Si3Sn [No. 115], biaxial ε∥ = +1.6%, (001) plane
functional: HSE06@PBE
calculated band gap: 0.92 eV

HfTiIr2Si4 [No. 6], at 3 GPa
functional: r2SCAN
volume: 14.5 Å³/atom

TiMnO4 [No. 31]
functional: PBE
remark: not the ground state
net moment: 0.50 μB/atom

PbCuS2 [No. 123]
functional: r2SCAN
volume: 20.5 Å³/atom

Hf3MoN4 [Cmmm]
functional: PBE
density of states within about 0.2 eV of the Fermi level: 0.257 states/eV per atom

BiSbTe3, nanosheet, biaxial strain ε∥ = +1.6%
functional: PBE+rVV10L
electron affinity: 4.54 eV

ErNbC2 [R-3m]
functional: PBEsol
density of states at the Fermi level: 1.753 states/eV per atom
mean Fermi velocity: 0.957 10⁵ m/s
spin polarisation near the Fermi level: -89.54 %
largest spin moment on one atom: 2.734 μB

Ge2SbInS5 [P3m1]
functional: rVV10
volume: 23.0 Å³/atom

Pt3Zn3Ga2 [No. 6], fixed Pt3Hg3Ga2 cell
functional: PBE
density of states within about 0.2 eV of the Fermi level: 0.395 states/eV per atom

MnCo3 [P-6m2]
functional: SevenNet-0 (machine-learned potential)
shear modulus (Hill average): 94.53 GPa
Young's modulus (Hill average): 246.4 GPa
elastic constant C11: 412.1 GPa
elastic constant C12: 240.5 GPa
elastic constant C13: 88.27 GPa
elastic constant C33: 298.8 GPa

Sc2In3AlN6 [No. 8]
functional: MACE-MPA-0 (machine-learned potential)
shear modulus (Hill average): 89.22 GPa
Young's modulus (Hill average): 226.3 GPa

Nb3CB2 [No. 38]
functional: r2SCAN
energy of formation: -0.41 eV/atom

CoRh [No. 63]
functional: PBEsol
remark: not the ground state
volume: 12.2 Å³/atom

zirconium(IV) chloride [No. 13]
functional: PBE+D2
volume: 28.2 Å³/atom
experimental value: volume = 27.82 Å³/atom (diffraction)

AlB2-type yttrium diboride [No. 191]
functional: PET-MAD-S 1.6 (machine-learned potential)
shear modulus (Hill average): 129.6 GPa
Young's modulus (Hill average): 296.1 GPa
elastic constant C11: 316.8 GPa
elastic constant C12: 43.96 GPa
elastic constant C13: 53.47 GPa
elastic constant C33: 305.2 GPa

hafnium germanate [No. 119], at 6 GPa
functional: r²SCAN+rVV10
volume: 11.8 Å³/atom
experimental value: HfGeO4 (I41/a) at ambient pressure: volume = 10.34 Å³/atom (diffraction)

La2TiGaO6 [No. 123]
functional: PBEsol
volume: 11.8 Å³/atom

Ba2SrZr3O9 [No. 65]
functional: PBE
lowest optical phonon at the zone centre (negative if imaginary): -52.96 cm⁻¹

RuPtAgAl [F-43m]
functional: PET-OMat-S (machine-learned potential)
bulk modulus: 176 GPa

Cs2InBiCl6 [No. 123], strained +3% in shear between [110] and [001]
functional: PBEsol
mean distance to the nearest neighbour: 2.928 Å
shortest distance from Cl to its first shell of neighbours: 2.708 Å
longest distance from Cl to its first shell of neighbours: 2.821 Å

AlGaN2 [No. 156], biaxial ε∥ = -1%, (11-20) plane
functional: GW (G₀W₀@PBE)
calculated smallest direct gap: 4.410 eV

Ta3Nb3Si2 [R32]
functional: LDA
density of states within about 0.2 eV of the Fermi level: 1.154 states/eV per atom

Cr2WMoN4 [No. 25]
functional: SevenNet-0 (machine-learned potential)
volume: 9.5 Å³/atom

GaInO3 [No. 12], at 8 GPa
functional: PBEsol
longest distance from In to its first shell of neighbours: 2.342 Å
change in volume: -4.907 %

tungsten disulphide, nanosheet
functional: revPBE
ionization energy: 5.64 eV

TaMo3Se8 [P-6m2], -0.8% biaxial strain in the (0001) plane
functional: GFN1-xTB (tight binding)
density of states within about 0.4 eV of the Fermi level: 0.286 states/eV per atom
energy relative to the unstrained cell: 1.201 meV/atom
mean in-plane stress, positive in tension: -1.301 GPa

Cu2GaAlO4 [No. 164]
functional: PBEsol
remark: without LO-TO splitting
top optical phonon: 775 cm-1

In3P2Sb [No. 156]
functional: PET-OMat-S (machine-learned potential)
lowest optical phonon at the zone centre (negative if imaginary): 37.97 cm⁻¹

In2B2N3As [No. 8]
functional: PBE
energy of formation: 0.13 eV/atom

Si2GeSn [No. 25]
functional: GFN1-xTB (tight binding)
volume: 24.7 Å³/atom

wurtzite beryllium telluride [No. 186], biaxial ε∥ = +1.5%, (0001) plane
functional: PBE
strain normal to the (0001) plane: -0.460 %

CdZrO2Se [No. 123]
functional: LDA
volume: 17.6 Å³/atom